Calculated properties

Within PBE+D3, Au₃In₄Sn (P4mm) (remark: doubtful: it includes the strain energy of another functional's geometry) is found to have a formation energy of -0.09 eV per atom.
PbSnCl₄ (C2/m) was studied in rev-vdW-DF2, where its formation energy equals -1.21 eV per atom.
GaAl₃In₂N₆ (P3m1) was studied in PET-MAD-S 1.6 (machine-learned potential), where its formation energy equals -0.88 eV per atom.
Within PBE, Zr2NbN3 (Cmmm) is found to have a formation energy of -1.50 eV per atom.
Within PBE, LuNi₂C (P6₂22) is found to have a formation energy of -0.35 eV per atom.
A free-standing 2D crystal of MoReTe₄ was studied in PBE (remark: doubtful: it includes the strain energy of another functional's geometry), where its formation energy equals -0.07 eV per atom.
CdSbTe₃ (C2/m) was studied in revPBE+D3(BJ) (remark: doubtful: it includes the strain energy of another functional's geometry), where its formation energy equals 0.03 eV per atom.
ordered CdS₀.₁Se₀.₉ (Cm) was studied in PBEsol, where its formation energy equals -0.57 eV per atom.
Within PBEsol, CaZnHf2O6 (P4/mmm) (remark: doubtful) is found to have a formation energy of -2.71 eV per atom.
Li2Cr3TeO8 (R-3m) was studied in revTPSS (remark: doubtful: it includes the strain energy of another functional's geometry), where its formation energy equals -1.81 eV per atom.
Within SCAN, ScPb₂PTe₆ (Fm3̄m) (remark: doubtful: it includes the strain energy of another functional's geometry) is found to have a formation energy of 0.02 eV per atom.
ScPb₂NbO₆ (P4/mmm) was studied in PBEsol, where its formation energy equals -2.32 eV per atom.
Ti₂CdSi (Imma) was studied in PBE (remark: doubtful: it includes the strain energy of another functional's geometry), where its formation energy equals -0.22 eV per atom.
InAgO (P4/mmm) was studied in WC, where its formation energy equals -0.28 eV per atom.
CsCl-type ScAl was studied in SevenNet-l3i5 (machine-learned potential), where its formation energy equals -0.47 eV per atom.
Within PBEsol, ordered In₂S₁.₅Se₁.₅ (R32) (remark: doubtful: it includes the strain energy of another functional's geometry) is found to have a formation energy of -0.51 eV per atom.
WPdGe (P6̄2m) was studied in PET-OMAD-S (machine-learned potential), where its formation energy equals 0.04 eV per atom.
Within PBEsol, LaY₃O₆ (R32) (R3 order with 38% unlike pairs) is found to have a formation energy of -3.58 eV per atom.
Within r2SCAN+rVV10, GeBiSbTe₄ (R3m) (remark: doubtful: it includes the strain energy of another functional's geometry) is found to have a formation energy of -0.15 eV per atom.
ordered Hf₀.₅Ti₀.₅O₂ (P4̄m2) was studied in r²SCAN, where its formation energy equals -3.43 eV per atom. Experiment gives HfTiO4 (orthorhombic alpha-PbO2 type, disordered, Pbcn) a formation enthalpy of -2034 kJ/mol (powder, 298 K, oxide-melt solution calorimetry with tabulated oxide enthalpies).
Within MACE-MPA-0 (machine-learned potential), Sn2PbSi5 (Cm) is found to have a formation energy of 0.21 eV per atom.
Within r²SCAN, CoPtSi₂ (Pmm2) (remark: doubtful: it includes the strain energy of another functional's geometry) is found to have a formation energy of -0.39 eV per atom.
ScInO₃ (R32) was studied in PBEsol, where its formation energy equals -2.62 eV per atom.
HCrO₂ (I4/m) was studied in LDA, where its formation energy equals -1.75 eV per atom. Experiment gives Cr2O3(H2O) (phase not stated) a formation enthalpy of -358 kcal/mol (298 K).